- BaBi2Nb2O9 in I4/mmm: hybrid DFT (HSE06) computed smallest direct gap 3.22 eV
- Ba2MgF6 in P-3m1: hybrid DFT (HSE06) computed smallest direct gap 9.84 eV
- BaAg$_2$SiSe$_4$ in I$\bar{4}$2m, #121: hybrid DFT (HSE06) computed smallest direct gap 1.84 eV
- K$_2$S$_2$O$_7$ in C2/c, #15: hybrid DFT (HSE06) computed smallest direct gap 7.54 eV
- KTaSiO5 in Cm: hybrid DFT (HSE06) computed smallest direct gap 4.61 eV, computed fundamental gap including spin–orbit effects 4.50 eV
- KNbO$_3$ in R$\bar{3}$, #148: hybrid DFT (HSE06) computed smallest direct gap 5.65 eV, ρ 3.92 g/cm3, energy above the convex hull of competing phases -56 meV atom⁻¹; vs expt.: KNbO3 (perovskite type): density 4.62 g/cm³ (X-ray cell volume)
- CsBrF$_4$ in I4/mcm, #140: hybrid DFT (HSE06) computed smallest direct gap 5.50 eV, ρ 3.44 g/cm3
- AcCoN$_3$ in C2/m, #12: DFT (r2SCAN) computed smallest direct gap 0.74 eV
- NaMnAs in P4/nmm: hybrid DFT (HSE06) computed smallest direct gap 1.87 eV
- Mg$_4$ScPS$_4$ in P4$_2$/m, #84: hybrid DFT (HSE06) computed smallest direct gap 1.47 eV, ρ 2.80 g/cm3, energy above the convex hull of competing phases 30 meV atom⁻¹
- K3BP2 in P21/c: r²SCAN+rVV10 computed smallest direct gap 2.32 eV
- CsLiWO$_4$ in P6$_3$, #173: DFT (r2SCAN) computed smallest direct gap 5.38 eV
- GaAl$_2$AsS$_3$ in Pmm2, #25: hybrid DFT (HSE06) computed smallest direct gap 2.87 eV
- Na$_6$O$_2$(O$_2$) in P$\bar{1}$, #2: r²SCAN+rVV10 computed smallest direct gap 2.84 eV
- KBe$_2$F$_5$ in P321, #150: hybrid DFT (HSE06) computed smallest direct gap 9.70 eV
- Ag2InTaTe4 in I-42m: hybrid DFT (HSE06) computed smallest direct gap 0.44 eV
- BaCuScSeS$_2$ in Cmcm, #63: hybrid DFT (HSE06) computed smallest direct gap 1.80 eV
- ZnSb$_2$ in C222$_1$, #20: hybrid DFT (HSE06) computed smallest direct gap 1.57 eV
- Sr$_2$NCl in R$\bar{3}$m, #166: hybrid DFT (HSE06) computed smallest direct gap 2.88 eV
- NaBaRhH$_6$ in F$\bar{4}$3m, #216: hybrid DFT (HSE06) computed smallest direct gap 4.37 eV
- PtGeS in P2$_1$3, #198: hybrid DFT (HSE06) computed smallest direct gap 1.93 eV
- LaOI in P4/nmm, #129: hybrid DFT (HSE06) computed smallest direct gap 4.64 eV, computed fundamental gap including spin–orbit effects 4.28 eV; vs expt.: optical gap 4.82 eV (powder, diffuse reflectance edge), band gap 4.82 eV (powder, diffuse reflectance)
- CsYS2 in P63/mmc: hybrid DFT (HSE06) computed smallest direct gap 3.83 eV
- CuGaCl$_4$ in P$\bar{4}$2c, #112: hybrid DFT (HSE06) computed smallest direct gap 3.86 eV